Formula & Space group & System & Theory & Remark & Result & observed \\
\hline
copper germanide (Cu3Ge) & P-6m2 & -0.75% biaxial strain in the (0001) plane & PBEsol & doubtful & E_strain 1.052 meV atom⁻¹ & - \\
ordered Sn0.5Ge0.25Si0.25 & Pm & +3.6% shear strain between [010] and [100] & GFN1-xTB (tight binding) & - & E_strain -0.696 meV atom⁻¹; shear stress σs 0.514 GPa & - \\
ordered Mg0.75Zn0.25O & Cmmm & - & PBE0 & - & calculated lowest direct bandgap 5.757 eV & - \\
manganese(II) selenide (MnSe) & Cmc2_1 & - & BLYP+U & - & largest local magnetic moment (spin contribution) 4.472 μB & - \\
ordered AlAs0.4Sb0.6 & I-4m2 & +0.5% biaxial strain in the (001) plane & PBE+D3(BJ) & - & mean atomic volume 27 Å³/atom & - \\
gamma-TiAl & P4/mmm & +2.4% biaxial strain in the (100) plane, other dimensions held & MACE-MPA-0 (machine-learned potential) & - & lowest zone-centre optic mode frequency (negative when imaginary) 202.6 1/cm & - \\
Cd3HgTe4 & P-43m & -1% biaxial strain in the (001) plane & BLYP & - & mean atomic volume 39 Å³/atom & - \\
ordered Ga0.5Al0.5P & Cm & - & PET-MAD-S 1.6 (machine-learned potential) & - & formation energy per atom -0.6 eV per atom & - \\
Ga3PAsSb & P3m1 & on the lattice of Al3PAsSb & LDA & - & mean nearest-neighbour distance 2.432 angstrom; average nearest-neighbor distance at the 4-coordinate Ga site 2.488 angstrom & - \\
zinc metastannate (ZnSnO3) & C2/m & - & HSE06@PBE & - & calculated lowest direct bandgap 2.615 eV & ZnSnO3 (R-3): optical gap 3.7 eV (at an unstated temperature, by optical absorption) \\
WRu3O8 & R-3 & - & LAK & doubtful: it includes the strain energy of another functional's geometry & formation energy per atom -1.5 eV per atom & - \\
elemental silver (Ag) & Fm-3m & - & r²SCAN & - & elastic stiffness constant C44 45.27 GPa & C44 46.1 GPa (single crystal) \\
CrTaS4 & Cmmm & -1.5% uniaxial strain along [010] & PBEsol & - & electronic density of states near the Fermi level (within about 0.2 eV) 0.418 states/eV per atom; degree of spin polarisation around EF 34.70 %; largest local magnetic moment (spin contribution) 2.376 μB; E_strain 2.665 meV atom⁻¹; stress along the uniaxial loading direction (positive for tension) -3.022 GPa & - \\
ordered Al1.5Ga0.5O3 & R3 & - & LDA & - & effective mass of electrons 0.38 mₑ & - \\
ordered Sn0.75Si0.25C & P-43m & - & r²SCAN & - & calculated E_gap 2.0 eV & - \\
PdNi3Si4 & Pm & -2% uniaxial strain along [001] & PBEsol & - & maximum first-shell bond length around silicon 2.773 angstrom; ⟨ε⊥⟩ 0.677 % & - \\
Sr2HfMnO6 & P4/mmm & +2.4% biaxial strain in the (001) plane & PBEsol & not the ground state & largest local magnetic moment (spin contribution) 2.756 μB; mean biaxial stress (tension positive) 8.079 GPa & - \\
HfIr2NiSi4 & Pm & - & PET-OMat-S (machine-learned potential) & - & mean atomic volume 15 Å³/atom & - \\
ordered Ta0.5Nb0.5Te2 & P-6m2 & at 4 GPa & LDA & - & electronic density of states near the Fermi level (within about 0.2 eV) 0.971 states/eV per atom & - \\
NiAg & R-3m & - & LDA & - & electronic density of states near the Fermi level (within about 0.2 eV) 1.000 states/eV per atom; Fermi velocity averaged over the Fermi surface 3.180 10⁵ m/s; degree of spin polarisation around EF -42.57 %; largest local magnetic moment (spin contribution) 0.268 μB & - \\
Mg2CdZnO4 & Cm & - & mBJ & - & calculated E_gap 2.6 eV & - \\
TaNb2P3 & Immm & - & PBE & - & mean atomic volume 16 Å³/atom & - \\
trigonal GST124 & - & on the lattice of SnSb2Te4 & r2SCAN+rVV10 & - & calculated lowest direct bandgap 0.498 eV & - \\
wurtzite boron nitride & - & - & GW (G₀W₀@PBE) & - & calculated E_gap 6.9 eV & BN (hexagonal, P63/mmc): band gap 6.0 eV (direct) \\
TiSiC2 & Cm & +2.4% biaxial strain in the (001) plane & PET-OMat-S (machine-learned potential) & - & mean atomic volume 12 Å³/atom & - \\
ordered Al0.5In0.5 & P4/mmm & +4.5% uniaxial strain along [001] & LDA & without LO-TO splitting & ω_max(Γ) 205 1/cm & - \\
HfZrTe2Se2 & - & nanosheet, +0.8% biaxial strain in its plane & r²SCAN & - & E_vac − E_CBM 4.9 eV & - \\
Fe2Pt3 & R-3m & -1.5% biaxial strain in the (0001) plane, other dimensions held & EAM (force field) & - & E_strain 9.629 meV atom⁻¹; mean biaxial stress (tension positive) -7.790 GPa & - \\
Mg2SnSiN4 & C2 & at 8 GPa & PBE & - & effective mass of electrons 0.27 mₑ & - \\
ordered Si0.3Ge0.7 & Cm & - & GFN1-xTB (tight binding) & without LO-TO splitting & ω_max(Γ) 423 1/cm & - \\
indium monosulfide (InS) & - & nanosheet & PBEsol & without LO-TO splitting & ω_max(Γ) 292 1/cm & - \\
WMoS4 & P-6m2 & -1.5% biaxial strain in the (0001) plane & optB88-vdW & - & orientationally averaged effective hole mass (harmonic average) 0.742 mₑ & - \\